PBEsol+D3 predicts that rhombohedral ordered SrSi0.5Ge0.5H6 in R-3m has a calculated band gap of 0.90 eV.
hybrid DFT (HSE06) predicts that orthorhombic MgAg2I4 in Cmmm has a calculated band gap of 1.83 eV.
DFT (LDA) predicts that rhombohedral InF3 in R-3c (under biaxial strain of -2% in the (0001) plane) (remark: doubtful) has a hole mass (harmonic mean over directions) of 5.741 m_e.
optPBE-vdW predicts that orthorhombic InCu2 in Pnma has a calculated band gap of 0.00 eV.
BEEF-vdW predicts that hexagonal SiTe in P63mc has a density of states within about 0.2 eV of the Fermi level of 0.259 states/eV per atom, a mean Fermi velocity of 2.562 10⁵ m/s and an energy relative to the Cmc21 structure of 438.9 meV/atom.
DFT-PBEsol gives TiMn4Al in F-43m (-4.5% biaxial strain in the (111) plane) a reflectance at 589 nm of 64.03 % and a refractive index at 193 nm of 0.913.
DFT (LDA) gives fcc Cu (+1.5% [001] uniaxial strain) a volume of 11.0 Å³ per atom. In experiments on unstrained Cu (Fm-3m), the volume is 11.50 Å³/atom (diffraction).
r2SCAN+rVV10 gives orthorhombic PbSiC2 in Pmm2 (with the lattice vectors of SnSiC2) a mean distance to the nearest neighbour of 1.877 Å and a mean distance from the Pb site to its 4 nearest neighbours of 2.569 Å.
DFT-PBEsol predicts that LaNiSb2 in P4/nmm has a density of states within about 0.2 eV of the Fermi level of 0.651 states/eV per atom.
HSE06+D3 predicts that rhombohedral C3H12TlN in R3m (at 3 gigapascals) has a lattice constant a of 8.713 Å, a lattice constant c of 6.690 Å, a density of 3.018 g/cm³, a mean distance to the nearest neighbour of 1.261 Å and a mean distance from the Tl site to its 3 nearest neighbours of 1.721 Å.
vdW-DF-cx gives trigonal Sn2Si5C in P3m1 a calculated band gap of 0.00 eV.
hybrid DFT (HSE06) gives trigonal Re2MnO8 in P-3m1 (under biaxial strain of +1% in the (0001) plane) (remark: not the ground state) a largest spin moment on one atom of 4.372 μB.
r2SCAN-L predicts that tetragonal ordered MgS0.25Se0.5Te0.25 in I-42m has an energy of formation of -1.33 eV per atom.
DFT-PBEsol predicts that hcp Sc has a density of states within about 0.2 eV of the Fermi level of 1.942 states/eV per atom, a mean Fermi velocity of 2.345 10⁵ m/s, a shear modulus (Hill average) of 34.51 GPa, a Young's modulus (Hill average) of 86.20 GPa, a Poisson's ratio (Hill average) of 0.249 and a longitudinal speed of sound in a polycrystal of 5.719 km/s. Measurements on it find a shear modulus of 29.1 GPa (CRC handbook value), a Young's modulus of 74.4 GPa (α, 300 K), a Poisson's ratio of 0.269 and a longitudinal speed of sound of 5.57 km/s.
DFT (r2SCAN) predicts that tetragonal WK2Cl4I2 in I4/mmm has an energy of formation of -1.30 eV per atom.
hybrid DFT (HSE06) predicts that tetragonal Al4Ga2P3Sb3 in P-4m2 has a calculated smallest direct gap of 1.127 eV.